First-principles data

LDA predicts that WNbRuNi (Pmmm) has an electronic density of states near the Fermi level (within about 0.2 eV) of 0.750 states/eV per atom and a mean Fermi speed of 4.856 10⁵ m/s.
In experiments on CoSi (P213), the highest zone-centre phonon is 423.4 cm⁻¹ (B20 cubic, single crystal, 40 K, inelastic neutron scattering). PET-OMAD-S (machine-learned potential) gives B20 CoSi (P213) (remark: without LO-TO splitting) an ω$_{max}$(Γ) of 434 cm-1.